At the r²SCAN+rVV10 level, Ac2NBr3 [Ibam] shows a distance to the convex hull of 0.0 meV per atom, an E_coh per atom of 5.04 eV per atom, a ρ_calc of 6.63 g/cm3 and a formation energy with SOC of -2.211 eV per atom.
According to r²SCAN, PbAlTeO6 [P-31c] has an unscreened free-electron (Drude) plasma energy of 2.74 eV, a minimum unscreened plasma energy over polarizations of 2.43 eV, an energy of the lowest plasmon mode of 1.39 eV, an interband transition threshold of 1.74 eV, a width Δ(ħω) of the transparency band above the plasmon of 0.35 eV and an opaque-surface solar absorptance α_sol of 73 %.
At the r²SCAN level, HfZr2TaN [P4/mmm] shows an unscreened free-electron (Drude) plasma energy of 4.60 eV, an energy of the lowest plasmon mode of 13.20 eV, a −ε′/ε″ (633 nm) of 0.03, an opaque-surface solar absorptance α_sol of 42 %, a visible light transmittance of a 10 nm film of 23 % and a width of the energy range where the principal components of Re ε differ in sign of 0.00 eV.
At the r²SCAN level, jacutingaite (HgPt2Se3) shows a V/N of 21.5 Å³/atom. As measured, HgPt2Se3 (C2/m) has a volume of 23.82 Å³/atom (diffraction).
According to r²SCAN+U+rVV10, KLiMnI4 [I-4] has an electric field gradient Vzz at I of 20.2 ×10²¹ V/m², an electric field gradient asymmetry η at the iodine nucleus of 0.17, an absolute value of eQV_zz/h at the iodine nucleus of 336 MHz and a highest-frequency I NQR line of 100 MHz.
At the r²SCAN level, CaMgZn [P4/nmm] shows an unscreened free-electron (Drude) plasma energy of 5.58 eV, a minimum unscreened plasma energy over polarizations of 3.60 eV, an energy of the lowest plasmon mode of 10.67 eV, a −ε′/ε″ (633 nm) of 1.5, an opaque-surface solar absorptance α_sol of 24 % and a visible light transmittance of a 10 nm film of 40 %.
At the r²SCAN level, TiNbMoAl [P4mm] shows a Ti 3d PDOS per atom integrated over occupied states of 2.8, an EF-referenced center of mass of the occupied Ti 3d partial DOS of -1.74 eV, a Nb 4d PDOS per atom integrated over occupied states of 4.3, an EF-referenced center of mass of the occupied Nb 4d partial DOS of -2.15 eV, a Mo 4d PDOS per atom integrated over occupied states of 5.3 and an EF-referenced center of mass of the occupied Mo 4d partial DOS of -2.04 eV.
According to r²SCAN, Ba2Au4In3Sb [P-4m2] has a shortest Au–In bond length of 2.73 angstrom, a shortest Au–Sb bond length of 2.86 angstrom and a shortest Ba–Au bond length of 3.64 angstrom.